At the PET-OMat-S (machine-learned potential) level, NaIrS₂ (space group P3m1, trigonal) shows a mean atomic volume of 19.9 Å³ per atom. According to DFT-r2SCAN, Ba₂MgCrO₆ (space group Fm3̄m, cubic) has a θD from the mean sound velocity of 530.5 K. At the DFT-r2SCAN level, Ti₆Cd₂Cu (space group Fmmm, orthorhombic) (uniaxially strained by +0.75% along [010]) shows a mean atomic volume of 17.2 Å³ per atom. At the MACE-MPA-0 (machine-learned potential) level, Ga₄AlP₄Sb (space group Imm2, orthorhombic) ((001)-plane biaxial strain: -3%, cell clamped out of plane) shows a strain energy Es of 21.68 meV atom⁻¹ and an average in-plane stress (tensile positive) of -5.482 GPa. At the DFT-r2SCAN level, Ca₂SiAl (space group Cmcm, orthorhombic) shows a computed band gap of 0.00 eV. At the r2SCAN+rVV10 level, L10 FePt shows a mean atomic volume of 13.8 Å³ per atom. As measured, it has a volume of 13.80 Å³/atom (diffraction). At the PET-OMat-S (machine-learned potential) level, Sc₂NiAl (space group Pmm2, orthorhombic) shows a B0 of 77 GPa. At the LAK level, MgY2HfO6 (space group R-3) (on the lattice of MgLa2HfO6) shows a computed minimum direct band gap of 4.909 eV. At the DFT-HSE06 level, Li3NbO4 (space group I4/mmm) (+1.5% biaxial strain in the (110) plane) shows a computed band gap of 2.66 eV. At the r2SCAN+D3(BJ)-ATM level, BaAu₂SiO₃Se (space group P1, triclinic) (remark: doubtful: it includes the strain energy of another functional's geometry) shows a formation energy of -1.62 eV/atom. At the DFT-r2SCAN level, In2TaAlB8 (space group P6/mmm) shows a volumetric mass density of 6.396 g/cm3, an avg. NN distance rNN of 2.072 Å, an a-axis lattice constant of 3.043 Å, a lattice parameter c of 16.97 Å and an average In-site bond length (12 nearest neighbors) of 3.059 Å. According to MACE-MPA-0+D3(BJ) (machine-learned potential), AcAgOTe (space group P4/nmm, tetragonal) has a formation energy of -1.97 eV/atom. According to DD-RSH-CAM, thortveitite-type Sc2Ge2O7 (space group C2/m) (+3% biaxial strain in the (100) plane, other dimensions held) has a computed band gap of 7.63 eV. At the DFT-HSE06 level, SnHfO₃ (space group P2₁/m, monoclinic) (cell parameters taken from PbHfO₃) shows a computed band gap of 2.79 eV. At the DFT-PBEsol level, ZrTiMo2Si4 (space group Pm) shows an average DOS within approximately ±0.2 eV of the Fermi level of 0.542 states/eV per atom, a Voigt–Reuss–Hill shear modulus of 96.22 GPa, a Young's modulus E in the Hill approximation of 245.8 GPa, a Voigt-Reuss-Hill Poisson ratio ν_VRH of 0.277, a longitudinal wave velocity of the polycrystalline aggregate of 7.104 km s⁻¹ and a polycrystalline shear wave velocity of 3.944 km s⁻¹. At the LDA (VWN) level, Cs2SrF4 (space group I4/mmm) shows a conduction-band effective mass of 0.46 m_e. According to DFT-r2SCAN, Ca₆GeO₈ (space group Fm3̄m, cubic) has a formation energy of -2.96 eV/atom. According to rigid-ion Morse (force field), n = 2 Ruddlesden–Popper Sr₃Ti₂O₇ has a mean atomic volume of 13.1 Å³ per atom. Experiment gives it a volume of 12.92 Å³/atom (diffraction). According to DFT-HSE06, two-layer pseudowollastonite (CaSiO₃) (+2% biaxial strain parallel to (001)) has a computed band gap of 6.40 eV. At the DFT-HSE06 level, MnP-type NiSi (space group Pnma) (+2% uniaxial strain along [100]) shows an average DOS within approximately ±0.2 eV of the Fermi level of 0.240 states/eV per atom, a strain energy Es of 1.472 meV atom⁻¹ and a stress along the uniaxial loading direction (positive for tension) of 1.531 GPa. According to DFT-r2SCAN, Cd₄ZnS₄Se (space group R3m, rhombohedral) (+3.6% biaxial strain parallel to (0001)) has a strain energy Es of 19.94 meV atom⁻¹ and an average in-plane stress (tensile positive) of 3.475 GPa. At the DFT-r2SCAN level, ordered Mg₀.₅Cd₀.₅S (space group R3m, rhombohedral) (-0.75% biaxial strain parallel to (0001)) shows a mean atomic volume of 23.8 Å³ per atom. At the MACE-MPA-0 (machine-learned potential) level, Ti₆Se₅O (space group P6̄2m, hexagonal) shows an ω_max(Γ) of the simulation cell of 289.3 1/cm. At the DFT-r2SCAN level, RbYSe₂ (space group R3m, rhombohedral) shows a mean atomic volume of 30.9 Å³ per atom.